PdAg3 [Pm-3m, #221] by PBE -> computed energy gap 0.00 eV
InScN2 [P3m1, #156] by HSE06 -> computed energy gap 2.53 eV
WGeSi [P4/nmm] by WC -> computed energy gap 0.00 eV
rock-salt CaSe [Fm-3m], at 1.5 GPa by PBEsol -> computed energy gap 1.80 eV; vs experimental value: CaSe (NaCl structure, Fm-3m) at ambient pressure: band gap = 3.85 eV (2 K, indirect, X-Gamma)
ScYN2 [P3m1, #156], cell parameters taken from YAlN2 by GW (G0W0 from PBE) -> computed energy gap 3.74 eV
hexagonal TaB2, (11-20) in-plane biaxial strain of -2% by WC -> computed energy gap 0.00 eV; vs experimental value: unstrained TaB2 (P6/mmm): band gap = 0 eV (metallic, no gap)
YRu2Si2 [I4/mmm] by PBE -> computed energy gap 0.00 eV
Al2AsSb [P-4m2, #115], (001) in-plane biaxial strain of -2% by HSE03 -> computed energy gap 1.24 eV
Nowotny–Juza ZnLiAs, at a pressure of 16 GPa by HSE06@PBE -> computed energy gap 1.37 eV; vs experimental value: ZnLiAs (F-43m) at ambient pressure: band gap = 1.51 eV
CdS [Cmc21, #36] by PBE -> computed energy gap 1.11 eV; vs experimental value: CdS (P63mc): band gap = 2.4 eV (295 K)
hexagonal Ag2O [P-3m1] by r²SCAN -> computed energy gap 0.00 eV; vs experimental value: Ag2O (Pn-3m): band gap = 1.2 eV
InGa3As4 [P-4m2] by HSE06 -> computed energy gap 0.77 eV; vs experimental value: In0.25Ga0.75As (alloy, F-43m): band gap = 1.18 eV (film, strained on GaAs, optical measurement)
K2NiF4-type TiSr2O4, -1% strain applied along the [001] axis by PBEsol -> computed energy gap 1.95 eV; vs experimental value: unstrained TiSr2O4 (I4/mmm): band gap = 3.5 eV (powder, UV-Vis against BaSO4)
AlBN2 [P-4m2], +4.5% biaxial strain in the (001) plane by GW (G0W0 from PBE) -> computed energy gap 4.07 eV
wurtzite ZnSe, at a pressure of 2 GPa by HSE06@PBE -> computed energy gap 2.57 eV; vs experimental value: ZnSe (wurtzite, P63mc) at ambient pressure: band gap = 2.8 eV
rock-salt PbSe [Fm-3m] by GW (G0W0 from PBE) -> computed energy gap 0.59 eV; vs experimental value: band gap = 0.27 eV (powder, diffuse reflectance)